Simulation summary

[PET-OMAD-S (machine-learned potential)] Sc4CoRu3C8 (I-42m), at 6 GPa: cell volume per atom = 10.7 Å³ per atom
[r²SCAN] post-perovskite Fe2O3 (Cmcm), -1.2% biaxial strain in the (010) plane: cell volume per atom = 9.4 Å³ per atom [observed: unstrained Fe2O3 (R-3c): volume 10.06 Å³/atom (diffraction)]
[PBEsol] ordered Ge0.8Si0.2C (Cm, monoclinic), uniaxially strained by +0.5% along [010]: cell volume per atom = 11.7 Å³ per atom
[PET-OMat-S (machine-learned potential)] PbSiGe2 (Pmm2, orthorhombic), (001) biaxial strain, ε = -1.5%: cell volume per atom = 26.9 Å³ per atom
[HSE06] MgCdHg2Se4 (Pmm2, orthorhombic): cell volume per atom = 28.6 Å³ per atom
[MACE-MPA-0 (machine-learned potential)] MgZnIn4Se8 (R3m, rhombohedral): cell volume per atom = 26.3 Å³ per atom
[rVV10] C4H7I2NS2 (Cc): cell volume per atom = 14.8 Å³ per atom [observed: volume 15.58 Å³/atom (293 K, diffraction)]
[OFR2] HfZrB4 (P6/mmm): cell volume per atom = 10.0 Å³ per atom
[r²SCAN] YIn2AlN4 (C2/m, monoclinic): cell volume per atom = 12.2 Å³ per atom
[PET-OMAD-S+D3(BJ) (machine-learned potential)] Bi4SeSTe4 (Pm): cell volume per atom = 29.5 Å³ per atom
[PET-MAD-S 1.6 (machine-learned potential)] YScTl2Se4 (P1, triclinic): cell volume per atom = 27.7 Å³ per atom
[PET-MAD-S 1.6 (machine-learned potential)] WCrNi (Imma), -1% biaxial strain in the (010) plane: cell volume per atom = 12.3 Å³ per atom